Calculated properties

optB88-vdW+U run on HgSeSn2Te2 (No. 139), keeping the Pb2HgSeTe2 lattice finished: theoretical band gap = 0.00 eV
HSE06+D3(BJ) run on Bi3ScSe4Te2 (No. 8) finished: theoretical band gap = 1.10 eV
HSE06 run on ordered Cs0.5Na0.5Br (No. 129), (001) plane strained biaxially by -1.5% finished: theoretical band gap = 5.02 eV
PBEsol+U+SOC run on GdKS2 (R-3m) finished: theoretical band gap = 1.88 eV [experimental value: GdKS2 (R-3m): band gap = 3.76 eV (doped, band edge in photoluminescence excitation)]
HSE06 run on H6Mg2Ru (No. 225) finished: theoretical band gap = 4.57 eV
GGA-PBEsol run on C2N4Si (No. 224) finished: theoretical band gap = 4.21 eV
HSE06 run on AgKO2 (No. 47), (001) plane strained biaxially by -3% finished: theoretical band gap = 2.43 eV
HSE06 run on Ba6HfTi3O14 (Amm2), on the lattice of Ba6HfZr3O14 finished: theoretical band gap = 3.20 eV